First-principles data

| crystal | space group | system | experiment | theory | result |
|---|---|---|---|---|---|
| Mg2TlIn | F-43m | - | - | rSCAN | DOS within ~0.2 eV of E_F 0.382 states/eV per atom |
| δ′-Ti2N | - | +0.8% (001) biaxial strain | - | DFT-PBE | calculated bandgap 0.00 eV |
| MgCdS2 | R-3m, #166 | +1.5% (0001) biaxial strain | - | DFT (LDA) | hole effective mass m_h* harmonically averaged over directions 0.664 m0; elastic strain energy 3.891 meV atom⁻¹; average of the two in-plane principal stresses (tension taken as positive) 2.221 GPa |
| cubic perovskite LaScO3 | Pm-3m | - | LaScO3 (Pnma): volume 13.31 Å³/atom (diffraction) | SevenNet-0 (machine-learned potential) | V/N 13.6 Å³ per atom |
| InSbTe3 | R3m | +1% uniaxial strain along [11-20] | - | PBE+D3(BJ) | V/N 30.9 Å³ per atom |
| perovskite KTaO3 | - | under uniaxial strain of -4.5% in the [111] direction | unstrained KTaO3 (Pm-3m): electronic permittivity 4.3 (single crystal, infrared reflectivity), refractive index 2.216 (single crystal) | DFT-r2SCAN | lowest zone-center optical phonon frequency (negative if imaginary) 57.10 cm-1; average high-frequency dielectric constant 4.909; mean long-wavelength refractive index 2.216; refractive index difference n_e − n_o -0.048 |
| Mn2Fe2Co | Cm, #8 | +3.6% (001) biaxial strain | - | SevenNet-l3i5 (machine-learned potential) | V/N 11.0 Å³ per atom |
| GaAlAsSb | P3m1, #156 | - | - | DFT (LDA) | bulk modulus B 64 GPa |
| Pd2Te2SeS | Pm, #6 | - | - | DFT-PBE | V/N 21.9 Å³ per atom |
| Ni12HgAl3 | P4/mmm, #123 | - | - | PET-OMat-S (machine-learned potential) | bulk modulus B 176 GPa |
| MnTi3O4F6 | Fm-3m, #225 | - | - | PBE+U | net magnetization 0.00 Bohr magnetons per atom |
| KSn2Cl5 | I4/mcm, #140 | external pressure of 1 GPa | - | DFT (LDA) | CBM effective mass 0.43 m0 |
| CuGaF4 | Cmmm, #65 | at the lattice parameters of CuInF4 | - | DFT-PBEsol | net magnetization 0.02 Bohr magnetons per atom |
| La2O3 | P6/mmm, #191 | +2% biaxial strain in (0001), no Poisson relaxation | - | DFT-PBE | elastic strain energy 10.53 meV atom⁻¹; average of the two in-plane principal stresses (tension taken as positive) 3.480 GPa |
| LiHfZr2 | Pmm2 | at 4.5 GPa | - | CHGNet 0.3.0 (machine-learned potential) | V/N 20.4 Å³ per atom |
| Sr2HfRuO6 | P4/mmm, #123 | -1.5% (110) biaxial strain | - | DFT-PBE | a-axis length 5.700 angstrom; c 3.996 angstrom; volumetric mass density 7.047 g/cm^3; mean distance to the closest neighbouring atom 2.153 angstrom; shortest center-to-vertex distance in the Ru coordination polyhedron 1.961 angstrom; largest Ru–ligand distance in the first coordination shell 2.005 angstrom |